We ran r2SCANh on Bi8Cd16Sb7PO48 [R3] and found that its total magnetic moment per atom is 0.00 Bohr magnetons per atom. When CrY2SbO7 [Imma] is calculated with r2SCAN (remark: the magnetic order is undecided), the total magnetic moment per atom is 0.27 Bohr magnetons per atom. When CrY2SbO7 (pyrochlore, Cr/Sb disordered, Fd-3m) is measured, the saturation moment per atom is 0.2355 μB (powder, in a saturating field, SQUID magnetometry). When orthorhombic YF3 [Pnma] is calculated with r2SCAN, the total magnetic moment per atom is 0.00 Bohr magnetons per atom. When SnIn2Sc [P4/mmm] is calculated with r2SCAN, the total magnetic moment per atom is 0.00 Bohr magnetons per atom. We ran r2SCAN+rVV10 on NiTaTe5 [Cmcm] and found that its total magnetic moment per atom is 0.00 Bohr magnetons per atom. We ran r2SCAN+rVV10 on ScGe [Cmcm] and found that its total magnetic moment per atom is 0.00 Bohr magnetons per atom. We ran r2SCAN on Sc2YO4 [Pm] and found that its total magnetic moment per atom is 0.02 Bohr magnetons per atom. When CaAu3Sn2 [Pnma] is calculated with r2SCAN, the total magnetic moment per atom is 0.00 Bohr magnetons per atom. We ran r2SCAN+U on Na12Co4SiO4(CO3)4(PO4)3 [P1] (remark: the magnetic order is undecided) and found that its total magnetic moment per atom is 0.02 Bohr magnetons per atom. We ran r2SCAN on Fe4CaB4 [P4_2/n] and found that its total magnetic moment per atom is 0.00 Bohr magnetons per atom. When InGaTeSe [P-6m2] is calculated with r2SCAN+rVV10, the total magnetic moment per atom is 0.00 Bohr magnetons per atom. We ran r2SCAN on Sc3ReSi3 [P21/c] and found that its total magnetic moment per atom is 0.00 Bohr magnetons per atom. When Ru2YSiC [Cmcm] is calculated with r2SCAN+rVV10, the total magnetic moment per atom is 0.00 Bohr magnetons per atom. When AlLiSe2 [I-42d] is calculated with r2SCAN, the total magnetic moment per atom is 0.00 Bohr magnetons per atom. When Bi2MnSe4 [C2/m] is calculated with r2SCAN+rVV10, the total magnetic moment per atom is 0.00 Bohr magnetons per atom. We ran r2SCAN0 on GaBi11F36 [C2] and found that its total magnetic moment per atom is 0.00 Bohr magnetons per atom. When franklinite (Fe2ZnO4) is calculated with r2SCAN, the total magnetic moment per atom is 0.00 Bohr magnetons per atom. When Ba5As2O2 [Ima2] is calculated with r2SCAN+rVV10, the total magnetic moment per atom is 0.00 Bohr magnetons per atom. We ran HSE06 on Mo2Mg4O9 [C2/c] (remark: the magnetic order is undecided) and found that its total magnetic moment per atom is 0.13 Bohr magnetons per atom. We ran r2SCAN+rVV10 on CdPt2Cs2 [R-3m] and found that its total magnetic moment per atom is 0.00 Bohr magnetons per atom. We ran r2SCAN on face-centered cubic Zr and found that its total magnetic moment per atom is 0.00 Bohr magnetons per atom. We ran r2SCAN on RhOs2CeB2 [Cmmm] (remark: the magnetic order is undecided) and found that its total magnetic moment per atom is 0.07 Bohr magnetons per atom. We ran r2SCAN on MoCa8Sr23O32 [P4/mmm] and found that its total magnetic moment per atom is 0.00 Bohr magnetons per atom. We ran r2SCAN+rVV10 on HgTl2SiTe4 [I-42m] and found that its total magnetic moment per atom is 0.00 Bohr magnetons per atom.